According to LDA, a sheet of Sb2SeSTe [P2/m] (1 layer) has a calculated band gap of 0.85 eV.
According to PBE, an Al1 As2 In4 P3(11-20) slab [R3m, no. 160] (4.1 Å film) has an electron affinity of 3.41 eV.
At the PBE+D3(BJ) level, a Bi-for-Se substitution (site 1 of 3) in Nb1 S1 Se3 W1 [P3m1, no. 156] (1 in 12) shows a lattice constant a of 3.283 Å, a lattice constant c of 12.94 Å, a mean distance from the doped site to its 3 nearest neighbours of 3.037 Å and a change in volume per atom of 1.458 %.
At the PW91 level, Ge3 N16 Si9 [P1, no. 1] (remark: doubtful: it includes the strain energy of another functional's geometry) shows a formation energy of -0.91 eV per atom.
According to PBEsol, Heusler Co2FeGe has a volume of 11.3 Å³ per atom.
According to PET-OMat-S (machine-learned potential), a bcc Ta(1 1 1) slab (6.6 Å film) has a surface energy of 2.62 J/m². Experimentally, Ta (Im-3m) has a mean surface energy of 2.5 J/m² (solid-vapor, at the melting point).
According to rev-vdW-DF2, As1 Ga1 Se2 Te1 [Cm, no. 8] has a lattice constant a of 18.98 Å, a lattice constant b of 3.861 Å, a lattice constant c of 6.695 Å, a density of 5.866 g/cm³, a mean distance to the nearest neighbour of 2.655 Å and a β of the conventional cell of 97.03 °.
According to MACE-MPA-0 (machine-learned potential), Pt1 Si2 Ti1 [Pmn2_1, no. 31] has a shear modulus (Hill average) of 24.56 GPa and a Young's modulus (Hill average) of 69.79 GPa.
According to PBEsol, a neutral missing Ti atom in Al1 Ti2 Zr3 [R32, no. 155] (24-atom cell) has a density of states within about 0.4 eV of the Fermi level of 1.291 states/eV per atom.
According to PBE, an Al1 As1(1 1 0) slab (10.1 Å film) has an ionization energy of 5.31 eV. In the lab, Al1 As1 (F-43m) shows an ionisation energy of 6 eV.
According to PBE, Bi substituting for Se in Li4BaSe2I2 [P4/mmm] (1 in 8) has a substitution energy of 3.34 eV.
According to PBEsol, a neutral Li vacancy (next to 4 Ag and 4 Li) in Li2AgAl [F-43m] (32-atom cell, from the pure elements) has a formation energy of 1.36 eV.
According to PBEsol, the (1 1 0) face of orthorhombic tridymite (SiO2) [C222_1, no. 20] (4.3 Å film) has a mean distance to the nearest neighbour of 1.641 Å, a distance between the film's outermost nuclei of 2.267 Å and a shortest distance between two atoms of 1.623 Å.
According to PBE, tetragonal SrHfO3 [I4/mcm] has a density of 7.508 g/cm³, a mean distance to the nearest neighbour of 2.194 Å, a lattice constant a of 5.776 Å, a lattice constant c of 8.329 Å and a mean distance from Hf to its 6 nearest neighbours of 2.087 Å. In experiments on SrHfO3 (orthorhombic perovskite, Pnma), the density is 7.6 g/cm³.
At the r2SCAN level, an Ag-for-Pb substitution in Pb1 Pd6 Zn1 [P4/mmm, no. 123] (1 in 4) shows a substitution energy of 1.05 eV.
At the PBE+D3(BJ) level, Mo2 S2 Se6 Sn1 Ta1 [P-6m2, no. 187] shows a formation energy of -0.57 eV per atom.
According to PBE, MAX-phase Ti2AlN has a lattice constant a of 2.995 Å and a lattice constant c of 13.64 Å. Experimentally, Ti2AlN (P63/mmc) has a = 2.994 Å (hexagonal H phase).
At the PBE0 level, a neutral Al antisite on the As site (site 4 of 6) in Al7 As6 P1 [R3m, no. 160] (56-atom cell) shows a largest spin moment on one atom of 0.193 μB.
According to PBE, the (11-20) surface of In2NP [P3m1] (7.8 Å film) has a mean distance to the nearest neighbour of 2.227 Å, a distance between the film's outermost nuclei of 6.945 Å and a shortest distance between two atoms of 2.081 Å.
According to PBEsol, Nb substituting for Hf in HfO2 [P42/nmc] (under -2% of biaxial strain in the (001) plane, 1 in 8) has a lattice constant a of 3.481 Å, a lattice constant c of 5.179 Å, a mean distance from the doped site to its 4 nearest neighbours of 2.000 Å and a change in volume per atom of -0.440 %.
According to HSE06@PBE, the (010) surface of Al4PAs3 [Cm] (6.0 Å film) has an electron affinity of 4.84 eV.
At the PBE level, TiO2-II [Pbcn, no. 60] shows a volume of 10.5 Å³ per atom. Experiment gives TiO2 (P42/mnm) a volume of 10.39 Å³/atom (diffraction).
At the revPBE level, the (110) surface of ScInN2 [P4/mmm] (4.6 Å film) (remark: doubtful: it includes the strain energy of another functional's geometry) shows a surface energy of 0.71 J/m².
At the r2SCAN level, a Ga-for-Si substitution in La2 O9 Si3 [P6_3/m, no. 176] (1 in 6) (remark: doubtful: it includes the strain energy of another functional's geometry) shows a substitution energy of 5.85 eV.
According to SevenNet-0+D3(BJ) (machine-learned potential), the (0001) surface of β-Si3N4 [P63/m] (7.3 Å film) has a surface energy of 3.04 J/m². Experimentally, Si3N4 (phase not stated) has a mean surface energy of 1.8 J/m² (clean powder surface).
At the PBE level, a P-for-C substitution (site 1 of 3) in C5 Ta4 V1 [R-3m, no. 166] (20% P) shows a lattice constant a of 3.148 Å, a lattice constant c of 41.22 Å, a mean distance from the doped site to its 6 nearest neighbours of 2.633 Å and a change in volume per atom of 8.981 %.
According to r2SCAN+D3(BJ), a rock-salt CsCl(0 0 1) slab [Fm-3m, no. 225] (10.3 Å film) has a surface energy of 0.15 J/m².
At the PBE0@PBE level, an Al4 As2 P1 Sb1(11-20) slab [P3m1, no. 156] (8.2 Å film) shows a calculated band gap of 2.63 eV.
According to LDA, a neutral missing Mo atom in molybdenite (MoS2) [P6_3/mmc, no. 194] (24-atom cell) (remark: doubtful: the moment doesn't fit the electron count, so bands are partly filled on this k-mesh) has a calculated gap between filled and empty levels of 0.000 eV.
According to r2SCAN, Pd substituting for Rh in Zr2Rh [I4/mcm] (1 in 8) has a substitution energy of 0.34 eV.
According to r2SCAN, the (110) surface of RuGe [Pm-3m] (12.7 Å film) has a surface energy of 1.38 J/m².
According to PBEsol, a neutral missing N atom (next to 1 Al and 3 Ga) in Al2 Ga1 N3 [P3m1, no. 156] (24-atom cell) (remark: doubtful) has a net spin moment of the cell of 0.120 μB and a largest spin moment on one atom of 0.016 μB.